MACE-MPA-0 (machine-learned potential) predicts that manganese disulfide (Pnnm) (remark: not the ground state) has a formation energy of -0.5 eV per atom. Measurements on MnS2 (Pa-3) find a formation enthalpy of -53.5 kcal/mol (298 K). DFT-PBE gives NaZnCO3F (P-6m2) (at 2 GPa) a volume of 11 Å³ per atom. DFT (LDA) predicts that GaAg4V2Si (R-3m) has a net magnetic moment of 0.6 μB per atom. DFT-r2SCAN gives ZnCdMg2Se4 (P4/mmm) a density of 5.399 g/cm³, a mean distance to the nearest neighbour of 2.751 Å, a lattice constant a of 5.502 Å, a lattice constant c of 5.510 Å and a mean distance from the Se site to its 6 nearest neighbours of 2.752 Å. DFT-PBE predicts that Ru2LaLiO6 (P4/mmm) (at p = 10 GPa) has a density of states within about 0.2 eV of the Fermi level of 0.674 states/eV per atom. PET-OMat-S (machine-learned potential) predicts that a 2D form of molybdenum disulfide (biaxially strained in plane by +2.4%) has a lowest optical phonon at the zone centre (negative if imaginary) of 265.8 cm⁻¹. DFT-PBEsol predicts that Hf4Bi2NaKO12 (Pmm2) (-0.5% (100) biaxial strain) has a lattice constant a of 5.753 Å, a lattice constant b of 8.167 Å, a lattice constant c of 5.860 Å, a density of 8.359 g/cm³, a mean distance to the nearest neighbour of 2.098 Å and a shortest distance from O to its first shell of neighbours of 1.995 Å. GW (G₀W₀@PBE) predicts that sulvanite-type copper niobium sulfide (+2% [001] uniaxial strain) has a theoretical smallest direct gap of 2.901 eV. PET-OMAD-S (machine-learned potential) gives In2GaPAs2 (P3m1) a volume of 25 Å³ per atom. DFT-PBE predicts that Hg5SSe4 (R3m) (+2% uniaxial strain along [0001]) has an energy relative to the unstrained cell of 2.118 meV/atom and a uniaxial stress, positive in tension of 1.127 GPa. LDA (VWN) predicts that ordered Sn0.625Ge0.375 (P-43m) has a density of states within about 0.2 eV of the Fermi level of 0.074 states/eV per atom. rev-vdW-DF2 gives molybdenum trioxide (Cmcm) (+2.4% [001] uniaxial strain) a longest distance from Mo to its first shell of neighbours of 1.679 Å and a mean transverse strain of -1.131 %. PET-OMAD-S (machine-learned potential) predicts that Ge3C (P-4m2) has a volume of 17 Å³ per atom. DFT-PBE predicts that CuLu3S3Te2 (P-62m) (-1.5% (10-10) biaxial strain) has a lattice constant c of 4.236 Å, a density of 4.822 g/cm³, a mean distance to the nearest neighbour of 2.475 Å, a shortest distance from Te to its first shell of neighbours of 2.933 Å, a longest distance from Te to its first shell of neighbours of 2.947 Å and a strain normal to the (10-10) plane of 1.786 %. GFN1-xTB (tight binding) gives TiWS2Se2 (P-6m2) a shear modulus (Hill average) of 19.74 GPa, a Young's modulus (Hill average) of 52.64 GPa, an elastic constant C11 of 130.3 GPa, an elastic constant C12 of 39.22 GPa, an elastic constant C13 of 21.67 GPa and an elastic constant C33 of 72.26 GPa. PW91 predicts that tetragonal barium titanate (P4mm) has a volume of 13 Å³ per atom. As measured, it has a volume of 12.81 Å³/atom (298 K, diffraction). rev-vdW-DF2 gives HfZrS4 (C2/m) a volume of 22 Å³ per atom. DFT-PBEsol predicts that PtNi2 (I4/mmm) has a Drude plasma energy (along c) of 6.447 eV, a resistivity times mean free path, ρλ (mean over directions) of 4.776 10⁻¹⁶ Ω m², a resistivity times mean free path, ρλ (in the basal plane) of 4.528 10⁻¹⁶ Ω m² and a resistivity times mean free path, ρλ (along c) of 5.363 10⁻¹⁶ Ω m². DFT-PBEsol predicts that nickel oxide (P42/mmc) has a lattice constant a of 2.782 Å, a lattice constant c of 4.961 Å, a density of 6.459 g/cm³ and a mean distance to the nearest neighbour of 1.864 Å. Measurements on NiO (NaCl type, Fm-3m) find a density of 6.8 g/cm³ (pycnometry). DFT-r2SCAN predicts that Pb3Zr2TiO9 (Amm2) (at 6 GPa) has a hole mass (harmonic mean over directions) of 0.538 m_e. DFT-PBEsol gives GeSi3O8 (Immm) (+4.5% shear strain between [010] and [100]) a mean distance to the nearest neighbour of 1.773 Å, a shortest distance from Si to its first shell of neighbours of 1.731 Å and a longest distance from Si to its first shell of neighbours of 1.866 Å. DFT-PBEsol gives Zr2GeSiS8 (Pmmm) a formation energy of -0.8 eV per atom. SevenNet-l3i5 (machine-learned potential) gives fcc erbium dihydride a lowest optical phonon at the zone centre (negative if imaginary) of 813.8 cm⁻¹. PBE+D3(BJ) predicts that Sc2H3Br3 (R32) has a density of 4.340 g/cm³, a mean distance to the nearest neighbour of 2.218 Å, a lattice constant a of 6.156 Å, a lattice constant c of 11.63 Å and a mean distance from the H site to its 2 nearest neighbours of 1.947 Å. HSE06@PBE predicts that InOF (Fddd) (+0.75% biaxial strain in the (010) plane) has a theoretical smallest direct gap of 2.772 eV. r²SCAN+D3(BJ) gives Pt3TiSe8 (C2/m) (-2.4% (100) biaxial strain) a lattice constant a of 23.99 Å, a lattice constant b of 3.599 Å, a lattice constant c of 6.190 Å, a density of 8.112 g/cm³, a mean distance to the nearest neighbour of 2.508 Å and a shortest distance from Ti to its first shell of neighbours of 2.560 Å. PET-OMat-S (machine-learned potential) gives LiAuTe (Cmcm) (remark: doubtful) a lowest optical phonon at the zone centre (negative if imaginary) of -97.81 cm⁻¹. DFT-PBEsol gives InYAl2N4 (P-42m) a density of 4.899 g/cm³, a mean distance to the nearest neighbour of 1.997 Å, a lattice constant a of 4.676 Å, a lattice constant c of 4.863 Å and a mean distance from the Y site to its 4 nearest neighbours of 2.199 Å. optB88-vdW gives ordered Zr0.5Ti0.5Si (Pmn21) (+2% (010) biaxial strain) a theoretical band gap of 0.0 eV. DFT-PBE gives ZnNb2Se6 (P42/mnm) (at 6 GPa) a change in volume of -7.078 %. PBE+D3(BJ) gives CdI2-type hafnium disulfide (+1% [1-100] uniaxial strain) a theoretical band gap of 0.9 eV. Experimentally, unstrained HfS2 (P-3m1) has a band gap of 1.96 eV (indirect). DFT-PBE gives PbSi5N8 (R-3m) (+0.75% (0001) biaxial strain) a lattice constant a of 5.744 Å, a lattice constant c of 14.35 Å, a density of 5.586 g/cm³, a mean distance to the nearest neighbour of 1.880 Å, a shortest distance from N to its first shell of neighbours of 1.802 Å and a longest distance from N to its first shell of neighbours of 2.156 Å.